{"formula": "MnCr2SnO6", "sg": "R3, #146", "xc": "r2SCAN+rVV10", "net magnetic moment [μB per atom]": 0.1}
{"formula": "Ta4GaC2As", "sg": "P-6m2", "case": "on the lattice of Ta4SnC2As", "xc": "r2SCAN", "mean distance to the nearest neighbour [Å]": 2.362, "mean distance from the Ga site to its 12 nearest neighbours [Å]": 3.088}
{"formula": "SrPdO3", "sg": "P6322, #182", "xc": "r2SCAN", "static dielectric constant": 11}
{"formula": "Ge3Si6C", "sg": "Cm", "case": "-1.5% uniaxial strain along [001]", "xc": "MACE-MPA-0 (machine-learned potential)", "remark": "without LO-TO splitting", "highest zone-center phonon frequency [cm⁻¹]": 488}
{"formula": "MoWGe4", "sg": "Cmmm, #65", "xc": "r2SCAN", "density of states within about 0.4 eV of the Fermi level [states/eV per atom]": 0.213, "highest zone-centre vibration of the computed cell [cm⁻¹]": 267.8, "energy of mixing from WGe2 and MoGe2 in the I4/mmm structure [meV/atom]": -1.907}
{"formula": "CsCl-type CoSi", "sg": "Pm-3m, #221", "case": "uniaxially strained by +1% along [001]", "xc": "PBEsol", "lowest optical phonon at the zone centre (negative if imaginary) [cm⁻¹]": 281.7}
{"formula": "YRuAl", "sg": "P-62m, #189", "xc": "HSE06", "lowest optical phonon at the zone centre (negative if imaginary) [cm⁻¹]": 91.89}
{"formula": "TaNiCu4", "sg": "F-43m, #216", "xc": "r2SCAN+rVV10", "volume [Å³ per atom]": 12}
{"formula": "Ga3AlN4", "sg": "I-42m, #121", "observed": "Ga3AlN4 (alloy, P63mc): band gap 3.95 eV (film, 106 nm, 300 K, spectroscopic ellipsometry)", "xc": "PBEsol+D3(BJ)", "calculated smallest direct gap [eV]": 2.272}
{"formula": "VSn3S5Se3", "sg": "Pm, #6", "xc": "rVV10", "lattice constant a [Å]": 5.884, "lattice constant b [Å]": 3.713, "lattice constant c [Å]": 13.15, "density [g/cm³]": 4.649, "mean distance to the nearest neighbour [Å]": 2.554, "β of the conventional cell [°]": 91.66}
{"formula": "Sn3S2Se4", "sg": "P-3m1, #164", "xc": "rVV10", "formation energy [eV per atom]": -0.4}
{"formula": "Li2H4O2BrI", "sg": "Pmm2, #25", "case": "uniaxially strained by +1% along [001]", "xc": "r2SCAN+D3(BJ)", "volume [Å³ per atom]": 14}
{"formula": "RbAu2PSe4", "sg": "I222", "case": "at 1.5 GPa", "xc": "GW (G0W0@r2SCAN)", "calculated band gap [eV]": 2.1}
{"formula": "Ti2CSn", "sg": "R-3m, #166", "xc": "vdW-DF2", "density of states within about 0.2 eV of the Fermi level [states/eV per atom]": 0.700, "mean Fermi velocity [10⁵ m/s]": 3.346}
{"formula": "elpasolite Rb2KGaF6", "xc": "PBEsol", "remark": "without LO-TO splitting", "highest zone-center phonon frequency [cm⁻¹]": 533}
{"formula": "ScGaO3", "sg": "R32, #155", "xc": "r2SCAN+D3(BJ)-ATM", "formation energy [eV per atom]": -2.9}
{"formula": "CdO", "sg": "R3m, #160", "observed": "CdO (rocksalt, Fm-3m): highest zone-centre phonon 262 cm⁻¹ (infrared measurements)", "xc": "LDA", "remark": "without LO-TO splitting", "highest zone-center phonon frequency [cm⁻¹]": 466}
{"formula": "Nb3Al3Si2C4", "sg": "P-3m1, #164", "xc": "r2SCAN", "density [g/cm³]": 5.179, "mean distance to the nearest neighbour [Å]": 2.221, "lattice constant a [Å]": 3.096, "lattice constant c [Å]": 17.92, "mean distance from the Nb site to its first shell of neighbours [Å]": 2.212}
{"formula": "BeAgAuGeS4", "sg": "I-4, #82", "xc": "PET-MAD-S 1.6 (machine-learned potential)", "volume [Å³ per atom]": 20}
{"formula": "NaGaAs", "sg": "C2/m, #12", "case": "(001) in-plane biaxial strain of -1%", "xc": "HSE06", "lowest optical phonon at the zone centre (negative if imaginary) [cm⁻¹]": 82.17}
{"formula": "Mg2BN2Cl", "sg": "C2/c, #15", "xc": "B3LYP", "bulk modulus [GPa]": 72}
{"formula": "SrCuGe3", "sg": "I4mm, #107", "xc": "PBEsol", "volume [Å³ per atom]": 19}
{"formula": "Sc2TiO5", "sg": "Cmc21", "xc": "PBEsol", "volume [Å³ per atom]": 12}
{"formula": "RbTaSBr4", "sg": "C2, #5", "xc": "rVV10", "calculated band gap [eV]": 1.8}